Experiment gives unstrained SnK2Te3 (Cmce) a volume of 36.01 Å³/atom (170 K, diffraction). orthorhombic SnK₂Te₃ [Cmce, No. 64] (-2.25% biaxial strain in the (010) plane) was studied in PBE+D3, where its atomic volume equals 35.6 Å3/atom. GeSi2N4 [Pm] (at 10 GPa) was studied in PET-OMat-S (machine-learned potential), where its atomic volume equals 10.8 Å3/atom. Within DFT (r2SCAN), Ni3Pd3Sn2 [Pm] is found to have an average DOS within approximately ±0.2 eV of the Fermi level of 0.494 states/eV per atom. tetragonal AgHf₂ [I4/mmm, No. 139] (at 6 GPa) was studied in DFT (PBEsol) (remark: without LO-TO splitting), where its top zone-centre optical mode equals 171 cm-1. TaNbC2 [Pmmn] was studied in DFT (r2SCAN), where its atomic volume equals 11.2 Å3/atom. trigonal Pb₅C₄Ge [P3m1, No. 156] was studied in SCAN (remark: doubtful: it includes the strain energy of another functional's geometry), where its formation energy from the elements equals 1.31 eV/atom. Within DFT (PBE), monoclinic VAlZn₄O₈ [P2/m, No. 10] (+0.8% uniaxial strain along [001]) is found to have an atomic volume of 10.5 Å3/atom. LaCo3B4O12 [R32] was studied in revTPSS (remark: doubtful), where its hole conductivity effective mass (directional harmonic mean) equals 2.341 m₀. Within GFN1-xTB (tight binding), WZ GaAs (+1.5% uniaxial strain along [0001], other dimensions held) is found to have a strain energy of 1.955 meV/atom and a uniaxial stress σ (positive in tension) of 1.710 GPa. Measurements on FePt3 (Pm-3m) find an ordered moment of 3.3 μB (Cu3Au type, for Fe, atomically ordered, neutron diffraction). Within DFT (PBE), L12 FePt₃ [Pm3̄m, No. 221] (remark: not the ground state) is found to have an elastic modulus C12 of 186.6 GPa, an elastic modulus C44 of 99.47 GPa, a maximum spin magnetic moment on a single atom of 3.259 Bohr magnetons, a VRH Poisson's ratio of 0.340, a polycrystalline longitudinal sound velocity of 4.326 km s⁻¹ and an isotropic aggregate VS of 2.128 km s⁻¹. tetragonal Zr₂Ba₃O₇ [I4/mmm, No. 139] was studied in MACE-MPA-0 (machine-learned potential), where its formation energy from the elements equals -3.27 eV/atom. When NbLiO3 (R-3) is measured, a = 5.212, c = 14.356 Å (powder, Powder X-ray Rietveld refinement). When NbLiO3 (R3c) is measured, the density is 4.64 g/cm³ (298 K). Within DFT (LDA), ilmenite NbLiO₃ is found to have a crystallographic density Dx of 4.630 g cm⁻³, an average nearest-neighbor distance of 1.924 angstrom, an a-axis length of 5.148 angstrom, a lattice constant c of 13.86 angstrom and a d_min(Nb–any atom) of 1.881 angstrom. hexagonal Nb₃Te₄ [P6₃/m, No. 176] was studied in rSCAN, where its average DOS within approximately ±0.4 eV of the Fermi level equals 0.388 states/eV per atom. CdCoS2 [R3m] was studied in PET-OMat-S (machine-learned potential), where its modulus of rigidity (Hill average) equals 19.80 GPa, its E_VRH equals 54.10 GPa, its elastic modulus C11 equals 96.70 GPa, its elastic modulus C12 equals 53.48 GPa, its elastic modulus C13 equals 48.69 GPa and its elastic modulus C33 equals 112.7 GPa. Within TPSS, orthorhombic Cu₃Mg₂O₅ [Imm2, No. 44] is found to have a calculated E_gap of 0.00 eV. Within DFT (r2SCAN), trigonal Al₂NP [P3m1, No. 156] is found to have a formation energy from the elements of -0.84 eV/atom.